First-principles data

* bismuth silver gallium sulfide BiAg₂GaS₄ (space group I4̄): DFT-LDA hole mass (harmonic mean over directions) 0.686 m_e
* ordered BeHg₀.₅Zn₀.₅S₂ (space group Cm), cell parameters taken from Be₂HgZnSe₄: DFT (PBEsol) lowest optical phonon at the zone centre (negative if imaginary) 45.55 cm⁻¹
* ZrSSe (space group R-3m): rev-vdW-DF2 computed band gap 0.42 eV; vs measured: ZrSSe (alloy, P-3m1): band gap 1.32 eV (optical absorption)
* copper nickel oxide Cu₂NiO₂ (space group R3̄m): PBEsol+SOC computed band gap 0.00 eV
* HgBe₃STe₃ (space group Amm2): HSE06 hybrid DFT computed smallest direct gap 1.534 eV, hole mass (harmonic mean over directions) 0.290 m_e
* CdGaSbS (space group R3m): HSE06 hybrid DFT lattice constant a 4.267 Å, lattice constant c 20.77 Å, density 5.113 g/cm³, mean distance to the nearest neighbour 2.480 Å, mean distance from S to its 4 nearest neighbours 2.550 Å
* intermetallic In₄Sn (space group C2/m), (001) biaxial strain, ε = -1.5%: HSE06 hybrid DFT volume 26.1 Å³/atom
* vanadium thallium fluoride VTl₂F₄ (space group I4/mmm), (001) biaxial strain, ε = +2.4%: HSE06 hybrid DFT computed band gap 1.46 eV
* MgCd4Se5 (space group R3m): N12-SX computed smallest direct gap 1.778 eV
* intermetallic HfNiAg (space group I4mm): AM05 computed band gap 0.00 eV
* MgZnGeO4 (space group Imma): HLE16 (remark: doubtful) hole mass (harmonic mean over directions) 1.938 m_e
* sodium silver chloride NaAg₄Cl₅ (space group I4/mmm), under uniaxial strain of +1.5% in the [001] direction: PET-MAD-S 1.6+D3(BJ) (machine-learned potential) volume 21.2 Å³/atom
* cesium vanadium selenide CsVSe₂ (space group C2/c): PET-OMat-S (machine-learned potential) lowest optical phonon at the zone centre (negative if imaginary) 32.13 cm⁻¹
* potassium sodium zinc hydride KNa₂ZnH₅ (space group Immm), (001) biaxial strain, ε = -0.5%: r2SCAN meta-GGA computed smallest direct gap 2.292 eV
* Al₃As₂Sb (space group P3m1), P = 1 GPa: B3LYP computed band gap 1.69 eV
* sodium beryllium arsenide NaBe₄As₃ (space group R3̄m): DFT (PBEsol) mean electron effective mass 0.32 m_e